First-principles data

## TiGa₂CaO₆ (R3)
r2SCAN+D3(BJ)-ATM results
remark: doubtful
mean electron effective mass: 3.30 electron masses

## Ta2CN (P-3m1)
r²SCAN results
formation energy: -0.69 eV per atom

## GaMgN (P4/nmm)
GGA-PBEsol results
density of states within about 0.4 eV of the Fermi level: 0.077 states/eV per atom

## strontium carbonate (SrCO₃) (R3m)
HSE results
volume: 13.1 Å³ per atom
experimental value: SrCO3 (Pnma): volume 12.84 Å³/atom (diffraction)

## Cu2AlBSe4 (I-4)
WC results
formation energy: -0.36 eV per atom

## Mo2NiGa (F-43m), on the lattice of Fe2NiGa
PBEsol+SOC results
density of states within about 0.2 eV of the Fermi level: 0.947 states/eV per atom
largest spin moment on one atom: 0.001 μB

## Pt₅Ba (P6/mmm)
optPBE-vdW results
formation energy: -0.54 eV per atom

## GaAlPBi (Pmm2)
B3LYP results
volume: 26.8 Å³ per atom

## SnHg₂Te₂Se₂ (P2), at 6 GPa
GGA-PBEsol results
remark: doubtful: the gap is so narrow that the bands may be crossed or inverted
theoretical band gap: 0.02 eV

## hcp gold, +1% uniaxial strain along [11-20]
DFT-LDA results
remark: without LO-TO splitting
highest zone-center phonon frequency: 152 cm⁻¹

## Ga₄InP₃As₂ (I4̄m2)
GGA-PBEsol results
formation energy: -0.32 eV per atom

## SnSi₃ (Cm)
GW (G₀W₀@HSE06) results
theoretical band gap: 0.99 eV

## Zr₂S (P3̄m1)
HSE results
density of states within about 0.4 eV of the Fermi level: 0.316 states/eV per atom

## 1T-platinum disulfide, at 3 GPa
QSGW results
theoretical band gap: 0.49 eV
experimental value: PtS2 (P-3m1) at ambient pressure: band gap 0.95 eV

## RuPdSrGe₂ (I4̄m2), on the lattice of SrNiRuGe2
GGA-PBEsol results
resistivity at 300 K: 17.0 μΩ cm

## AlNi₂Pd (P4/mmm), at 5 GPa
GGA-PBEsol results
density of states within about 0.2 eV of the Fermi level: 0.881 states/eV per atom
mean Fermi velocity: 2.639 10⁵ m/s
spin polarisation near the Fermi level: -34.99 %
largest spin moment on one atom: 0.294 μB

## vacancy-ordered double perovskite Cs2TeCl6 (Fm-3m)
r²SCAN results
theoretical band gap: 2.89 eV
experimental value: optical gap 3.15 eV (powder, 300 K, UV-vis absorption)

## SrSi2-type barium disilicide
r²SCAN results
remark: without LO-TO splitting
highest zone-center phonon frequency: 351 cm⁻¹
experimental value: BaSi2 (orthorhombic, Pnma): highest zone-centre phonon 486 cm⁻¹ (film, Raman microscopy)

## Sn2GeSi (P-4m2), at 2 GPa
r²SCAN results
lattice constant a: 4.252 Å
lattice constant c: 5.990 Å
density: 5.185 g/cm³
mean distance to the nearest neighbour: 2.593 Å
shortest distance from Ge to its first shell of neighbours: 2.615 Å
longest distance from Ge to its first shell of neighbours: 2.615 Å

## CoCa₃O₆ (C2/m)
SevenNet-0 (machine-learned potential) results
lowest optical phonon at the zone centre (negative if imaginary): -35.26 cm⁻¹

## Ni₃LaSi (P4mm)
revTPSS results
density of states within about 0.2 eV of the Fermi level: 0.797 states/eV per atom

## PdPtCuTa (I4̄m2)
r2SCAN+SOC results
formation energy: -0.39 eV per atom

## Al₄GaAsSb₄ (R3m)
r2SCANh results
volume: 27.9 Å³ per atom

## In₃AlZn₂Ti₆ (I4mm)
OFR2 results
density of states within about 0.4 eV of the Fermi level: 0.872 states/eV per atom

## Co3N (P6322)
HSE results
density of states within about 0.2 eV of the Fermi level: 0.228 states/eV per atom
spin polarisation near the Fermi level: -83.44 %
largest spin moment on one atom: 2.148 μB

## Al₂Ga₂N₃P (P3m1)
HSE results
remark: doubtful: it includes the strain energy of another functional's geometry
formation energy: -0.71 eV per atom

## Pb2BiI (R-3m)
r²SCAN results
remark: without LO-TO splitting
highest zone-center phonon frequency: 82 cm⁻¹

## NaBaAgSnTeS3 (P1)
GGA-PBEsol results
static dielectric constant: 13.4

## wurtz-stannite CdCu₂SiS₄, at 5 GPa
r2SCAN+D3(BJ)-ATM results
theoretical smallest direct gap: 1.677 eV
experimental value: CdCu2SiS4 (Pmn21) at ambient pressure: optical gap 2.52 eV (at an unstated temperature, by diffuse reflectance spectroscopy)

## CuPt₂W (P4/mmm), -0.75% biaxial strain in the (100) plane
GGA-PBEsol results
volume: 14.0 Å³ per atom

## Ag₂SrSe₂ (R3̄m)
N12 results
lowest optical phonon at the zone centre (negative if imaginary): 53.44 cm⁻¹

## HgZn4Te4S (I-4)
r2SCAN+rVV10 results
remark: doubtful: it includes the strain energy of another functional's geometry
formation energy: -0.52 eV per atom